First-principles data

compound, symmetry, case, method, V/N [Å^3/atom], experiment
Ru2Mo3Cr, R-3m, -, HSE06, 14.4, -
Al2MgGe2, P-3m1, -, r2SCAN+rVV10, 19.4, -
CoMg2O3, P-3m1, -, HSE06, 9.4, -
PtPdMg2Ca, Cmcm, -, HSE06, 20.8, -
Bi3GaIn2, Cm, -, HSE12s+SOC, 29.1, -
Al6TiHf, P-6m2, -, HSE06, 16.4, -
Sc2Se3 (scandium(III) selenide), Pnma, -, r2SCAN+rVV10, 21.0, -
GaIn2Sc3, P4/mmm, -, HSE06, 21.1, -
Ba2AlNbO6, Fm-3m, -, r2SCAN+D3(BJ)-ATM, 12.6, -
ZnMg2O3, Cc, under biaxial strain of +1.2% in the (001) plane, rigid-ion Morse (force field), 12.1, -
Mg3BN3 (magnesium boron nitride), P6_3/mmc, under biaxial strain of -1.5% in the (0001) plane, rVV10, 12.4, unstrained Mg3BN3 (P63/mmc): volume 12.46 Å³/atom (diffraction)
Al3In2As4Sb, Cm, -, r2SCAN+D3(BJ)-ATM, 25.8, -
VCsN2, Fd-3m, -, LDA, 17.4, -
HgMoO4 (mercury(II) molybdate), C2/c, +2.4% [100] uniaxial strain, r2SCAN, 13.7, unstrained HgMoO4 (C2/c): volume 13.58 Å³/atom (diffraction)
AlIn4As2Sb3, Cm, -, HSE06, 31.0, -
CoZr2, I4/mcm, -, MS-B86bl, 18.3, volume 18.62 Å³/atom (diffraction)
AgAlSe2 (silver aluminum selenide), P-4m2, under biaxial strain of +0.75% in the (001) plane, PET-OMAD-S (machine-learned potential), 24.2, unstrained AgAlSe2 (I-42d): volume 23.83 Å³/atom (diffraction)
diyttrium carbide electride, -, -, r2SCAN, 23.2, volume 22.71 Å³/atom (diffraction)
MgCdS2, Pmmn, -, PET-OMAD-S (machine-learned potential), 18.6, -
SnPb3S4, P4/mmm, -, r2SCAN, 26.2, -
Ni3IrLu2, R-3m, -, PET-OMat-S (machine-learned potential), 15.3, -
AlRhRu4Mo2, R-3m, -, MACE-MPA-0 (machine-learned potential), 14.5, -
YLa5O9, P31m, -, HSE06, 15.8, -
W2Nb2O11, R-3m, -, MACE-MPA-0+D3(BJ) (machine-learned potential), 16.4, -